First-principles data

Within LDA, WO2 [Fm-3m] is found to have a volume per atom of 10 Å³/atom. In the lab, WO2 (P21/c) shows a volume of 11.09 Å³/atom (diffraction).
Within PBE, KTiAsCl2 [P-6m2] is found to have a heat of formation of -1.2 eV atom⁻¹.
2H-WS2 [P6_3/mmc] was studied in rVV10, where its lattice constant a equals 3.214 Å, its lattice parameter c equals 12.48 Å, its volumetric mass density equals 7.377 g cm⁻³, its average nearest-neighbor distance equals 2.440 Å, its shortest W–neighbor distance in the first coordination shell equals 2.440 Å and its maximum first-shell W–neighbour separation r_max equals 2.440 Å. In experiments on it, a = 3.154, c = 12.362 Å (tungstenite) and the density is 7.5 g/cm³ (tungstenite, hexagonal, 283 K).
Within PBEsol, ScAlO3 [R32] (+2% uniaxial strain along [0001]) is found to have a volume per atom of 10 Å³/atom. Measurements on unstrained ScAlO3 (Pnma) find a volume of 9.30 Å³/atom (283 K, diffraction).
La3Sn [Pm-3m] was studied in PBEsol, where its lattice constant a equals 4.944 Å, its volumetric mass density equals 7.356 g cm⁻³ and its average nearest-neighbor distance equals 3.496 Å. Measurements on it find a = 5.125 Å (diffraction).
Within LDA, MgGeTi2O6 [R3] is found to have a theoretical minimum vertical band gap of 2.003 eV.
TiRuIrAl [P4mm] (+1% strain applied along the [110] axis) was studied in PBEsol, where its E(ε) − E(0) equals 1.235 meV per atom and its uniaxial tensile stress (negative in compression) equals 3.137 GPa.
Within PBE, PtFe [R-3m] is found to have a volume per atom of 14 Å³/atom. Experimentally, PtFe (P4/mmm) has a volume of 13.80 Å³/atom (diffraction).